crystal	symmetry	case	theory	remark	result	lab value
La$_2$GaAl$_2$As (lanthanum gallium aluminum arsenide)	No. 44	(001) in-plane biaxial strain of +0.8%	PET-OMat-S (machine-learned potential)	-	cell volume per atom 24 Å³/atom	-
LiPt2Sn	Fm-3m	-	optB88-vdW	-	D(E) averaged from about 0.2 eV below to about 0.2 eV above E$_F$ 0.454 states/eV per atom; Fermi velocity averaged over the Fermi surface 7.740 10⁵ m/s	-
beta-yttrium pyrosilicate	-	-	GGA-PBE	-	cell volume per atom 13 Å³/atom	volume = 12.91 Å³/atom (100 K, diffraction)
Ruddlesden–Popper Ba$_3$Zr$_2$O$_7$	-	-	HSE	-	calculated direct gap E$_g$,dir 4.809 eV	-
ordered Cs$_{0.5}$Rb$_{0.5}$Os$_2$O$_6$	No. 119	biaxially strained by -3% in the (001) plane, cell otherwise fixed	GGA-PBEsol	-	D(E) averaged from about 0.4 eV below to about 0.4 eV above E$_F$ 0.491 states/eV per atom; strain energy 25.23 meV per atom; ⟨σ$_∥$⟩ (tension positive) -10.17 GPa	-
intermetallic Nb$_3$Mo$_3$Co$_7$	No. 160	-	DFT-LDA	-	cell volume per atom 12 Å³/atom	-
BaSnP$_2$O$_8$	No. 164	-	GGA-PBEsol	-	cell volume per atom 15 Å³/atom	BaSnP2O8 (C2/m): volume = 14.13 Å³/atom (293 K, diffraction)
epsilon-indium(III) sulfide	-	(11$\bar{2}$0) in-plane biaxial strain of +3%	GGA-PBE	-	calculated energy gap 0.3 eV	unstrained In2S3 (β, I41/amd): band gap = 2.1 eV (indirect)
AuAg3In3Ga	Amm2	-2% biaxial strain in the (010) plane	rSCAN	-	D(E) averaged from about 0.2 eV below to about 0.2 eV above E$_F$ 0.323 states/eV per atom	-
YScIn2N4	P2/m	-0.5% uniaxial strain along [100]	GGA-PBEsol	-	strain energy 0.292 meV per atom; uniaxial stress (+ tensile, − compressive) -1.226 GPa	-
MgGa3	Pm-3m	-	GGA-PBEsol	without LO-TO splitting	highest optical phonon frequency at Γ 228 cm^-1	-
MgSnSiO5	Amm2	-	GGA-PBEsol	-	electron band mass 0.36 m0	-
L12 Fe$_3$Ga	No. 221	(001) in-plane biaxial strain of +0.75%	GGA-PBEsol	-	cell volume per atom 12 Å³/atom	unstrained Fe3Ga (Pm-3m): volume = 12.45 Å³/atom (diffraction)
Zn$_2$As$_3$I	No. 15	+1.5% axial strain in the [010] direction	PBE+D3	-	calculated energy gap 0.9 eV	-
ordered Cd$_{0.25}$Zn$_{0.75}$S	No. 156	+1.6% axial strain in the [0001] direction	GGA-PBE	-	strain energy 1.869 meV per atom; uniaxial stress (+ tensile, − compressive) 1.714 GPa	-
GaAlBi2	P-4m2	+3% shear strain between [100] and [001]	SevenNet-0 (machine-learned potential)	without LO-TO splitting	highest optical phonon frequency at Γ 256 cm^-1	-